{"compound": "monoclinic AlGaSc₂O₆", "space_group": "No. 8", "method": "SevenNet-l3i5 (machine-learned potential)", "formation energy [eV/atom]": -2.86}
{"compound": "rhombohedral GaSb", "space_group": "No. 166", "method": "MACE-MPA-0 (machine-learned potential)", "volume [Å³/atom]": 30.1}
{"compound": "Li5NCl2", "space_group": "R-3m", "system": "-0.75% uniaxial strain along [1-100]", "method": "DFT-PBEsol", "energy relative to the unstrained cell [meV/atom]": 0.188, "uniaxial stress, positive in tension [GPa]": -0.600}
{"compound": "InGaAlSb3", "space_group": "Imm2", "system": "+1.5% shear strain between [010] and [100]", "method": "HSE06@PBE", "calculated band gap [eV]": 0.84}
{"compound": "tetragonal ordered SnS₀.₅Te₀.₅", "space_group": "No. 123", "method": "DFT-PBE", "density [g/cm³]": 5.624, "mean distance to the nearest neighbour [Å]": 3.082, "lattice constant a [Å]": 4.358, "lattice constant c [Å]": 6.173, "mean distance from the Sn site to its 6 nearest neighbours [Å]": 3.083}
{"compound": "NiSn8Sb", "space_group": "C222", "method": "DFT-r2SCAN", "remark": "doubtful: it includes the strain energy of another functional's geometry", "formation energy [eV/atom]": 0.10}
{"compound": "Ba2Sb", "space_group": "I4/mmm", "method": "PET-OMAD-S (machine-learned potential)", "volume [Å³/atom]": 41.2}
{"compound": "orthorhombic SnSi₂Ge₃", "space_group": "No. 44", "system": "[010] axis strained uniaxially by -3%", "method": "DFT (LDA)", "lowest optical phonon at the zone centre (negative if imaginary) [cm⁻¹]": 59.56}
{"compound": "NbP", "space_group": "P-6m2", "system": "-1.5% biaxial strain in the (10-10) plane", "experimental value": "unstrained NbP (I41md): highest zone-centre phonon = 391 cm⁻¹ (single crystal, Raman at room temperature)", "method": "optB88-vdW", "remark": "without LO-TO splitting", "highest zone-center phonon [cm-1]": 372}
{"compound": "2H delafossite AlCuO₂", "system": "biaxially strained by +2.4% in the (0001) plane", "experimental value": "unstrained AlCuO2 (rhombohedral delafossite, R-3m): highest zone-centre phonon = 767.2 cm⁻¹ (Raman spectroscopy)", "method": "PBEsol+D3(BJ)", "remark": "without LO-TO splitting", "highest zone-center phonon [cm-1]": 824}
{"compound": "monoclinic ordered Si₀.₂₅Ge₀.₇₅O₂", "space_group": "No. 12", "method": "HSEsol", "calculated band gap [eV]": 3.68}
{"compound": "ZrTe₂", "system": "2D sheet, uniaxially strained by +0.5% along a shortest lattice vector", "method": "DFT (LDA)", "work function [eV]": 5.11}
{"compound": "Ni3N", "space_group": "P6322", "method": "DFT-r2SCAN", "density of states within about 0.2 eV of the Fermi level [states/eV per atom]": 0.529}
{"compound": "α-Pt₂Si", "system": "biaxially strained by +2.4% in the (110) plane", "experimental value": "unstrained Pt2Si (I4/mmm): volume = 15.49 Å³/atom (diffraction)", "method": "DFT-r2SCAN", "volume [Å³/atom]": 16.0}
{"compound": "hexagonal B₂NAs", "space_group": "No. 187", "system": "constrained to the B₂NP lattice", "method": "rev-vdW-DF2", "density of states within about 0.2 eV of the Fermi level [states/eV per atom]": 0.003}
{"compound": "monoclinic ordered MoS₁.₅Se₀.₅", "space_group": "No. 11", "method": "rev-vdW-DF2", "volume [Å³/atom]": 18.9}
{"compound": "ordered MoS₀.₅Se₁.₅", "system": "2D sheet, biaxial in-plane strain ε = +2.25%", "method": "Stillinger-Weber (force field)", "remark": "without LO-TO splitting", "highest zone-center phonon [cm-1]": 467}
{"compound": "RbCuTiN2", "space_group": "P-4m2", "method": "DFT-PBEsol", "lattice constant a [Å]": 3.565, "lattice constant c [Å]": 6.423, "density [g/cm³]": 4.575, "mean distance to the nearest neighbour [Å]": 2.188, "shortest distance from Cu to its first shell of neighbours [Å]": 2.011, "longest distance from Cu to its first shell of neighbours [Å]": 2.011}
{"compound": "rock-salt TiN", "space_group": "Fm-3m", "experimental value": "shear modulus = 210 GPa (polycrystal, 298 K), Young's modulus = 440 GPa, C11 = 625 GPa (cubic), C12 = 165 GPa (cubic)", "method": "RPBE+SOC", "density of states within about 0.2 eV of the Fermi level [states/eV per atom]": 0.436, "mean Fermi velocity [10⁵ m/s]": 6.857, "shear modulus (Hill average) [GPa]": 177.3, "Young's modulus (Hill average) [GPa]": 434.1, "elastic constant C11 [GPa]": 538.7, "elastic constant C12 [GPa]": 124.3}
{"compound": "rhombohedral LuYO₃", "space_group": "No. 155", "method": "DFT-PBE", "lowest optical phonon at the zone centre (negative if imaginary) [cm⁻¹]": 125.2}
{"compound": "trigonal ordered Ga₀.₅Al₀.₅N", "space_group": "No. 156", "method": "DFT-r2SCAN", "remark": "without LO-TO splitting", "highest zone-center phonon [cm-1]": 720}
{"compound": "CdZn3O4", "space_group": "Pm", "system": "+2% uniaxial strain along [010], other dimensions held", "experimental value": "CdZn3O4 (alloy, P63mc): band gap = 2.46 eV (film, near-band-edge luminescence)", "method": "HSE06@PBE", "calculated smallest direct gap [eV]": 1.950}
{"compound": "hexagonal Mo₂WC₃", "space_group": "No. 187", "method": "DFT (LDA)", "density of states within about 0.4 eV of the Fermi level [states/eV per atom]": 0.206}
{"compound": "trigonal ZnCdMg₂Te₄", "space_group": "No. 156", "method": "DFT-PBEsol", "formation energy [eV/atom]": -0.59}